First-principles data

1. Sb2O3 (space group No. 137): r2SCAN+rVV10 calculated bandgap energy 2.26 eV; vs lab value: Sb2O3 (Fd-3m): optical gap = 4.0 eV (roughly, for indirect transitions, at an unstated temperature, by optical measurements)
2. Zn2GeSiN4 (space group Pc): r2SCAN+rVV10 ρ_calc 5.56 g/cc, decomposition energy ΔE_d (compound minus competing phases) 2 meV per atom, cohesive energy per atom 4.64 eV per atom
3. Re4LaGe2 (space group No. 65): r2SCAN net spin moment 0.00 Bohr magnetons per atom
4. Au2BrCl (space group No. 35), temperature: 300, carriers: holes, doping: 19: AMSET in r2SCAN with spin-orbit coupling p-type carrier mobility at 300 K computed with AMSET 57 cm2/V·s, AMSET-predicted Seebeck coefficient α at n_h = 10¹⁹ cm⁻³ and T = 300 K 289 μV/K
5. Ag2TeS3 (space group No. 9): r2SCAN+rVV10 ρ_calc 5.39 g/cc, decomposition energy ΔE_d (compound minus competing phases) -5 meV per atom, cohesive energy per atom 3.10 eV per atom
6. Y2CoCH2 (space group No. 71): r2SCAN ρ_calc 5.18 g/cc, decomposition energy ΔE_d (compound minus competing phases) -36 meV per atom, cohesive energy per atom 4.83 eV per atom, total density of states (TDOS) at E_F 0.16 per eV per atom
7. NbTaO4 (space group No. 65): r2SCAN+rVV10 lowest plasma energy E_p over electric-field directions 2.97 eV, solar absorptance of a flat surface 54 %, localized surface plasmon resonance quality factor −ε_1/ε_2 at 633 nm 0.53, reflectance (633 nm) 36 %
8. Be2TiB2 (space group No. 164): r2SCAN with the coupling to phonons electronic specific heat coefficient γ calculated with r2SCAN 6.93 mJ/(mol K²)
9. TiSrSiO5 (space group No. 15): DD-r2SCANH with spin-orbit coupling calculated bandgap energy 5.51 eV
10. Hg2Hf3B4 (space group No. 164): r2SCAN+rVV10, from the optical spectrum Drude plasma energy ħω_p 3.66 eV
11. NbInS2 (space group No. 187): PBEsol resistivity of a square wire of width 8 nm at 300 K 70.8 μΩ-cm
12. SrHfSe3 (space group Cmcm): r2SCAN+rVV10 ρ_calc 6.58 g/cc, cohesive energy per atom 5.21 eV per atom
13. Sn2CuNi (space group No. 194), NM calculation: r2SCAN formation energy per atom -0.09 eV per atom
14. TlCl (space group No. 221): r2SCAN+rVV10 frequency of the lowest Γ-point optical mode 61 cm^-1, highest phonon frequency at Γ with the non-analytical term correction 169 cm^-1, mean polar phonon frequency 61 cm^-1
15. Ruddlesden-Popper Ti3Ca4O10: r2SCAN ρ_calc 3.88 g/cc, decomposition energy ΔE_d (compound minus competing phases) 7 meV per atom, cohesive energy per atom 6.40 eV per atom
16. PbNa2Cl6 (space group No. 149): r2SCAN+rVV10 volume 26.3 A^3/atom
17. InCdMg2 (space group No. 123): r2SCAN ρ_calc 5.24 g/cc, decomposition energy ΔE_d (compound minus competing phases) 8 meV per atom, cohesive energy per atom 1.83 eV per atom, total density of states (TDOS) at E_F 0.34 per eV per atom
18. PdBaSb (space group No. 62): r2SCAN ρ_calc 7.45 g/cc, decomposition energy ΔE_d (compound minus competing phases) 99 meV per atom, cohesive energy per atom 3.83 eV per atom, total density of states (TDOS) at E_F 0.79 per eV per atom
19. GaBaSiH (space group No. 156): derived from G0W0@r2SCAN (with r2SCAN's spin-orbit coupling added) calculated distance of the quasiparticle gap (G₀W₀ with SOC) from 1.7 eV 0.63 eV
20. YB3O6 (space group No. 187): r2SCAN high-frequency dielectric constant ε_∞ 2.23, frequency of the lowest Γ-point optical mode -47 cm^-1, highest phonon frequency at Γ with the non-analytical term correction 1539 cm^-1
21. In8MgSr (space group No. 83): r2SCAN spectral width of the hyperbolic region 0.00 eV, chroma C* 1, L* value 92, a* 1, CIELAB b* -1, lowest plasma energy E_p over electric-field directions 5.52 eV
22. SnZnLa (space group No. 187): r2SCAN volume 26.4 A^3/atom
23. PtCaN (space group No. 131): r2SCAN+rVV10 volume 16.6 A^3/atom
24. Nb3Ga3Si2O13 (space group No. 189): r2SCAN with independent particles and HSE06's gap independent-particle electronic dielectric constant 5.24, photovoltaic efficiency limit for an absorber thickness of 500 nm 10.8 %, α(589 nm) 0.00 per μm